Computed values

Ca2Ir3CuGe4 (space group P-4m2, no. 115) / r2SCAN meta-GGA / V/N 17.9 Å³/atom
Sc2Fe5CoB2 (space group P4/mbm) / r2SCAN meta-GGA / V/N 11.6 Å³/atom
Co(SO4)2 (space group C2/m, no. 12) / r²SCAN+U+rVV10 / V/N 12.2 Å³/atom
Rh2AuGe4 (space group R-3m, no. 166) / r2SCAN meta-GGA / V/N 17.3 Å³/atom
Sr2Ir3AuGa4 (space group P-4m2, no. 115) / r2SCAN meta-GGA / V/N 19.4 Å³/atom
CsAgAl2Cl8 (space group P-3, no. 147) / r²SCAN+rVV10 / V/N 26.9 Å³/atom
ScMg4Ga5 (space group P4/mmm, no. 123) / r2SCAN meta-GGA / V/N 18.5 Å³/atom
Ba3EuTa2O9 (space group P-3m1) / r2SCAN meta-GGA / V/N 15.3 Å³/atom
Y6PdTe5 (space group C2/m, no. 12) / r²SCAN+rVV10 / V/N 28.7 Å³/atom
Ca3LaRh8 (space group R3m) / r2SCAN meta-GGA / V/N 17.9 Å³/atom
NaLiMgO2 (space group P3m1) / r2SCAN meta-GGA / V/N 10.8 Å³/atom
Tl3Bi2Cl6F3 (space group P321) / r²SCAN+rVV10 / V/N 26.1 Å³/atom
LaGaBi2 (space group P2_1/m, no. 11) / r²SCAN+rVV10 / V/N 28.5 Å³/atom [expt.: LaGaBi2 (P6/mmm): volume 29.10 Å³/atom (295 K, diffraction)]
K3RaI4 (space group P6_3/mmc, no. 194) / r²SCAN+rVV10 / V/N 44.1 Å³/atom
Sr8Ga3N8 (space group C2/m, no. 12) / r2SCAN meta-GGA / V/N 19.5 Å³/atom
Rb2BeVS4 (space group Fddd, no. 70) / r²SCAN+rVV10 / V/N 25.8 Å³/atom